| Formula | Symmetry | Case | Theory | Remark | Result | expt. |
|---|---|---|---|---|---|---|
| ordered CaInI2.5Cl0.5 | Amm2 | - | DFT-PBEsol | - | mean electron effective mass 0.50 electron masses | - |
| RaMgAsH | P3m1 | - | DFT-PBEsol | - | bulk modulus 40 GPa | - |
| TiSi5C6 | P3m1 | - | PET-OMAD-S (machine-learned potential) | - | formation energy -0.2 eV per atom | - |
| ordered Mg0.25Hg0.25Zn0.5S | R3m | biaxially strained by +2.4% in the (0001) plane | DFT-PBEsol | - | lowest optical phonon at the zone centre (negative if imaginary) 31.49 cm⁻¹ | - |
| ordered Cd0.125Mg0.875O | P3m1 | - | DFT (r2SCAN) | - | calculated band gap 3.1 eV | - |
| BaMgPt2Zn | I-4m2 | - | PET-MAD-S 1.6 (machine-learned potential) | - | lowest optical phonon at the zone centre (negative if imaginary) 83.23 cm⁻¹ | - |
| Mn2Pt3Cu | P4/mmm | - | DFT-PBEsol | - | bulk modulus 202 GPa | - |
| h-boron nitride | P6_3/mmc | +3% shear deformation between [0001] and [1-100] | TASK | - | calculated smallest direct gap 6.158 eV | BN (hexagonal (layered), P63/mmc): smallest direct gap 6.42 eV (film, 300 K, photocurrent excitation spectroscopy) |
| TeOSe | P2_1/m | - | HSE06+D3(BJ) | - | volume 19 Å³ per atom | - |
| Cd2ZnTe3 | P3m1 | - | DFT (r2SCAN) | - | lowest optical phonon at the zone centre (negative if imaginary) 27.33 cm⁻¹ | - |
| ilmenite-type MnNiO3 | R-3 | - | hybrid DFT (HSE06) | without LO-TO splitting | highest zone-center phonon frequency 698 cm⁻¹ | - |
| SnPtS2Te2 | P2/m | -3.6% axial strain in the [100] direction | r2SCAN+D3(BJ) | - | lattice constant a 5.929 Å; lattice constant b 3.877 Å; lattice constant c 6.595 Å; density 6.971 g/cm³; mean distance to the nearest neighbour 2.535 Å; shortest distance from Te to its first shell of neighbours 2.687 Å | - |
| BAl3N3P | Amm2 | - | r2SCAN+rVV10 | - | volume 11 Å³ per atom | - |
| Cs2AgBiCl6 double perovskite | Fm-3m | - | mBJ | - | mean electron effective mass 0.49 electron masses | - |
| Al3BN4 | P-43m | - | DFT-PBEsol | - | lowest optical phonon at the zone centre (negative if imaginary) 331.4 cm⁻¹ | - |
| NbMoS2Se2 | P-6m2 | - | rVV10 | without LO-TO splitting | highest zone-center phonon frequency 375 cm⁻¹ | - |
| Na2SiSeO6 | R3 | on the lattice of Na2SiTeO6 | hybrid DFT (HSE06) | - | calculated band gap 4.1 eV | - |
| WFe2 | Fd-3m | - | DFT (r2SCAN) | - | mean distance to the nearest neighbour 2.524 Å; lattice constant a 6.750 Å; mean distance from the Fe site to its 6 nearest neighbours 2.386 Å | - |
| indium mononitride | - | +1.5% shear deformation between [1-100] and [0001] | HSE12s | - | calculated band gap 0.8 eV | unstrained InN (P63mc): band gap 0.7 eV (300 K, direct) |
| Sc3Ru2Cd | P4/mmm | - | DFT (r2SCAN) | - | formation energy -0.6 eV per atom | - |
| ordered Sc2S0.5Se1.5Te | R3m | - | MS-PBEl | doubtful: it includes the strain energy of another functional's geometry | formation energy -1.6 eV per atom | - |
| Au3Ag2 | C2/m | - | EAM (force field) | - | lowest optical phonon at the zone centre (negative if imaginary) 63.30 cm⁻¹ | - |
| RhGeO4 | Cmmm | +1% axial strain in the [010] direction | DFT-PBEsol | - | volume 10 Å³ per atom | - |
| Zr6PtPd | Pm-3 | - | DFT (r2SCAN) | - | volume 20 Å³ per atom | - |